First-principles data

Within r²SCAN, tetragonal YAuTe2 (space group P-421m) is found to have a mean atomic volume of 28.9 Å³/atom. Al2Te4O11 (space group P21) (no spin) was studied in r²SCANh, where its mean atomic volume equals 14.2 Å³/atom. rhombohedral Sc50C25P (space group R-3m) (nonmagnetic calculation) was studied in r²SCAN, where its mean atomic volume equals 17.7 Å³/atom. orthorhombic Y3Pt2Zn3 (space group Cmcm) was studied in r²SCAN, where its mean atomic volume equals 20.6 Å³/atom. KNaMg2Si4O10F2 (space group C2) was studied in r²SCAN, where its mean atomic volume equals 12.1 Å³/atom. As measured, KNaMg2Si4O10F2 (C2/m) has a volume of 12.02 Å³/atom (diffraction). monoclinic Fe3Te3O9(TeO3) (space group P21/c) was studied in r²SCAN+U, where its mean atomic volume equals 13.5 Å³/atom. Within r²SCAN, AuSc7In8F48 (space group R-3) is found to have a mean atomic volume of 15.0 Å³/atom. Within r²SCAN, orthorhombic Sc4S3 (space group Cmcm) is found to have a mean atomic volume of 18.5 Å³/atom. Within r²SCAN+rVV10, tetragonal YHf2In4 (space group I4/mmm) is found to have a mean atomic volume of 23.2 Å³/atom. Within r²SCAN, tetragonal CaMgGe (space group P4/nmm) is found to have a mean atomic volume of 23.5 Å³/atom. (NS2)7(NTeS)(AsF6)8 (space group Cm) was studied in rev-vdW-DF2, where its mean atomic volume equals 16.2 Å³/atom. Within r²SCANh, rhombohedral AgIrS2 (space group R-3m) is found to have a mean atomic volume of 19.5 Å³/atom. orthorhombic ordered Hg0.25Zn0.75Se (space group Pmn21) was studied in r²SCAN+rVV10, where its mean atomic volume equals 23.9 Å³/atom. cubic Mg4TeO7 (space group F-43m) was studied in HSE, where its mean atomic volume equals 13.1 Å³/atom. Within r²SCAN, tetragonal ordered Zr0.2Ti0.8Be (space group P4/mmm) is found to have a mean atomic volume of 13.2 Å³/atom. monoclinic Ag24Sb7NS32 (space group Cm) was studied in r²SCAN, where its mean atomic volume equals 23.4 Å³/atom.